DFT results

Ge2 O8 Si1 Zr1 in Cmmm by GLLB-SC => calculated band-gap energy 4.38 eV
Mo2SSe3 in P3m1 by PBE+D3(BJ) => mean atomic volume 19.0 Å^3/atom
O4 Ti1 W1 in Cmmm, +1.2% (001) biaxial strain by CHGNet 0.3.0 (machine-learned potential) (remark: doubtful: it relaxed to a cell whose proportions differ from the given one's by over 8%) => mean atomic volume 11.7 Å^3/atom
Al1 O6 Y3 in R3 by PBE => conduction-band effective mass 0.52 mₑ
ordered Mg0.5Zn0.5O in P-6m2 by LDA => mean atomic volume 10.8 Å^3/atom
Al3 As2 P1 in P3m1, constrained to the Ga3PAs2 lattice by WC => conduction-band effective mass 0.32 mₑ
Ag2PbGeSe4 in Ama2, on the lattice of Ag2PbGeS4 by r2SCAN => mean NN distance 2.488 angstrom, average Se-site bond length (first coordination sphere) 2.528 angstrom
K1 O2 Y1 in R-3m by PBE => orientationally averaged effective hole mass (harmonic average) 1.072 mₑ
Cu2 S1 in Pn-3m by PBEsol+D3(BJ) => calculated band-gap energy 1.34 eV; vs expt.: Cu2 S1 (chalcocite, P21/c): band gap = 1.2 eV (direct)
LaCuO3 in Pm-3m, started as Pm-3m by LDA => mean atomic volume 11.0 Å^3/atom; vs expt.: LaCuO3 (P4/mmm): volume = 11.59 Å³/atom (diffraction)
Fe2 Mn1 Ni2 in P4/mmm by PET-OMat-S (machine-learned potential) => incompressibility 141 GPa
Mo1 Ta1 Te4 in P-6m2 by rVV10 (remark: without LO-TO splitting) => highest phonon wavenumber at q = 0 (without LO–TO splitting) 260 cm-1